Calculated properties

Task: estimate the DFT-PBEsol result for CaF6K2Mg in Fm-3m.
Answer: bulk modulus 63 GPa

Task: estimate the DFT-PBE result for AgRh in P4/mmm (remark: doubtful: the cell and its end members may not have kept one structure).
Answer: energy of mixing from Rh and Ag in the Fm-3m structure 326.7 meV/atom

Task: estimate the PET-OMAD-S (machine-learned potential) result for CaCu5-type Cu5La.
Answer: elastic constant C44 28.99 GPa, Poisson's ratio (Hill average) 0.357, longitudinal speed of sound in a polycrystal 4.121 km/s, transverse speed of sound in a polycrystal 1.943 km/s and elastic Debye temperature 262.4 K
In experiments on it, the Debye temperature is 258.9 K (Haucke compound, polycrystal, calorimetric, low-temperature calorimetry).

Task: estimate the PET-OMAD-S (machine-learned potential) result for ZrPtGe in F-43m.
Answer: shear modulus (Hill average) 58.71 GPa, Young's modulus (Hill average) 155.7 GPa, elastic constant C11 207.0 GPa, elastic constant C12 119.8 GPa, elastic constant C44 71.71 GPa and Poisson's ratio (Hill average) 0.326

Task: estimate the rev-vdW-DF2 result for SiOs in Pm-3m (remark: doubtful).
Answer: mean Fermi velocity 9.067 10⁵ m/s

Task: estimate the DFT-PBEsol result for magnesium oxide.
Answer: calculated band gap 4.65 eV
Experiment gives it a band gap of 7.77 eV (rocksalt, 300 K).

Task: estimate the PET-MAD-S 1.6 (machine-learned potential) result for fluorite-type PtGa2 in Fm-3m (-1% biaxial strain in the (110) plane).
Answer: volume 17.5 Å³ per atom
Measurements on unstrained PtGa2 (Fm-3m) find a volume of 17.21 Å³/atom (diffraction).

Q: What does DFT (r2SCAN) give for Ag2Sn in Fm-3m?
A: The formation energy is 0.18 eV per atom.

Task: estimate the r2SCAN+rVV10 result for LiS2Y in R-3m.
Answer: calculated band gap 2.29 eV

Task: estimate the MEAM (force field) result for titanium nitride (under uniaxial strain of -1.2% in the [110] direction).
Answer: volume 9.5 Å³ per atom
Measurements on unstrained TiN (Fm-3m) find a volume of 9.51 Å³/atom (diffraction).

Q: What does PET-OMat-S (machine-learned potential) give for AlN2Y in P3m1 (under biaxial strain of +2% in the (0001) plane)?
A: The energy relative to the unstrained cell is 5.784 meV/atom and the mean in-plane stress, positive in tension is 3.160 GPa.

Task: estimate the DFT (LDA) result for cubic boron antimonide (remark: without LO-TO splitting).
Answer: highest zone-center phonon frequency 603 cm⁻¹

Q: What does SevenNet-l3i5 (machine-learned potential) give for Ru2TaTi in P4/mmm?
A: The elastic constant C44 is 62.50 GPa, the Poisson's ratio (Hill average) is 0.413, the longitudinal speed of sound in a polycrystal is 5.248 km/s, the transverse speed of sound in a polycrystal is 2.020 km/s and the elastic Debye temperature is 274.5 K.

Q: What does MACE-MPA-0 (machine-learned potential) give for AsBGaSb in R3m (under biaxial strain of +0.8% in the (0001) plane)?
A: The volume is 21.2 Å³ per atom.

Q: What does DFT-PBE give for rock salt tantalum carbide in Fm-3m?
A: The volume is 11.2 Å³ per atom.
When TaC (Fm-3m) is measured, the volume is 11.04 Å³/atom (diffraction).

Task: estimate the DFT-PBEsol result for CdF6Pt in R-3.
Answer: bulk modulus 30 GPa